DFT results

When Na4Pb2Si3O12 (R-3c) is calculated with r²SCAN, the cell volume per atom is 13.1 Å³ per atom. When Pb2As2O7 (#5) is calculated with HSE06, the theoretical bandgap is 3.59 eV. We ran r2SCAN+U on HgMnTe3O12 (#13) and found that its shear elastic modulus is 28 GPa and its E-modulus is 73 GPa. When SrHf(BO3)2 (#148) is calculated with r2SCAN+U, at the ground state's structure, the estimated energy gap from the Eu²⁺ 5d level to the bottom of the conduction band is 0.64 eV. When NaBiTeS (#160) is calculated with r2SCAN+rVV10, the bulk modulus B is 38 GPa. When the (150) surface plane of ScGe2 (#63) is calculated with LDA, the WF is 4.38 eV. When the (010) surface plane of ordered Hf1.5Ti0.5N (#38) is calculated with r²SCAN, the WF is 3.61 eV. When Sr3LaZnRuO8 (#38) is calculated with HSE06, the theoretical bandgap is 2.54 eV. When ZnBeS2 (#216) is calculated with r²SCAN, the shear elastic modulus is 46 GPa and the E-modulus is 118 GPa. We ran r²SCAN on CaY4Bi4Te (#139) and found that its density is 7.12 g/cm^3, its energy above the lowest-energy combination of other phases is 17 meV/atom, its cohesive energy of the solid is 4.27 eV/atom and its N(EF) is 0.08 per eV per atom. When Tl31Cu(P2O7)8 (P3) is calculated with r²SCAN, the density is 7.37 g/cm^3, the energy above the lowest-energy combination of other phases is 17 meV/atom and the cohesive energy of the solid is 4.48 eV/atom. When warwickite-type MgScO(BO3) is calculated with r²SCAN, the magnetization M is 0.00 μB per atom. When ScHf4Ti4N11 (#2) is calculated with r²SCAN, the bulk modulus B is 214 GPa. When Sr3BrCl5 (C2/m) is calculated with r2SCAN+rVV10, the density is 2.84 g/cm^3, the energy above the lowest-energy combination of other phases is 92 meV/atom and the cohesive energy of the solid is 4.29 eV/atom. We ran r2SCAN+rVV10 on Sr4SiTeS (I212121) and found that its bulk modulus B is 33 GPa. When BaAc2GeSe2 (#51) is calculated with r2SCAN+rVV10, the magnetization M is 0.00 μB per atom. When SrLaSiO3N (#62) is calculated with r²SCAN, the density is 5.52 g/cm^3 and the cohesive energy of the solid is 6.27 eV/atom. When BiAl40N39 (#8) is calculated with r²SCAN, the E_f is -1.50 eV/atom. When the (10-11) surface plane of Pd3Al5 (#166) is calculated with r²SCAN, the surface formation energy is 1.39 J/m^2. When Cs2LuYSi2S8 (#4) (start: r²SCAN) is calculated with GW (G0W0 from r2SCAN), the theoretical bandgap is 4.77 eV. We ran HSE06 on HfNbO3N (#2) and found that its theoretical smallest valence-to-conduction band separation at the same k-point is 3.38 eV. When the (0001) surface plane of Ni3Ga3Pb (#164) (spin-paired calculation) is calculated with r²SCAN, the WF is 3.92 eV. When LiTa2N3 (Pnma) is calculated with r²SCAN, the elongation of the equilibrium morphology is 1.09, the flatness of the Wulff construction is 1.05, the dominant facet family's share of the equilibrium crystal shape (ECS) area is 20 %, the area-weighted mean surface energy from the Wulff construction is 2.02 J/m^2, the energy of formation of a 5 nm nanocrystal is -1.189 eV/atom and the sphericity Ψ of the equilibrium particle shape is 0.95. We ran r2SCAN+U ΔSCF, scaled to measurement on LaLuO3 (#73) and found that its estimated lowest 4f→5d absorption energy of Ce³⁺ is 2.35 eV. We ran r²SCAN on InMo3O6 (Cm) and found that its site magnetic moment (max.) is 0.50 μ_B, its magnetization is 0.00 T and its energy by which FM order is favored over the best competing order is -3.5 meV per magnetic atom. When InTe (#194) is calculated with r2SCAN+rVV10, the cell volume per atom is 35.9 Å³ per atom. Experiment gives InTe (Fm-3m) a volume of 29.22 Å³/atom (diffraction). We ran r²SCAN on ZrSn3O8 (#65) and found that its shear elastic modulus is 97 GPa and its E-modulus is 252 GPa. We ran r2SCAN+U on Cu2NiMn3O8 (C2/m) and found that its magnetization M is 0.50 μB per atom. When CuNi0.5Mn1.5O4 (alloy, spinel) is measured, the saturation moment per atom is 0.45 μB (4.2 K). When the (111) surface plane of NiIrSb2 (#58) (spin-paired calculation) is calculated with r2SCAN+rVV10, the surface formation energy is 1.44 J/m^2. When Ti5C4Bi (R-3m) is calculated with r²SCAN, the density is 6.60 g/cm^3, the cohesive energy of the solid is 6.43 eV/atom and the N(EF) is 0.375 per eV per atom. We ran GGA-PBEsol on BaLa9Al2N8 (#99) and found that its ρel-ph (T = 300 K, lowest-resistivity direction) is 73.67 μΩ-cm, its resistivity anisotropy ρ_max/ρ_min is 2.93, its Ziman resistivity ρe-ph at T = 77 K is 13.61 μΩ-cm, its temperature coefficient of the phonon-limited resistivity at 300 K is 0.378 % per K, its τ_Drude(300 K) is 8.0 fs and its ħω_p (PBEsol) is 2.55 eV. When InBrF2 (Cc) is calculated with r2SCAN+rVV10, the E_f is -2.14 eV/atom.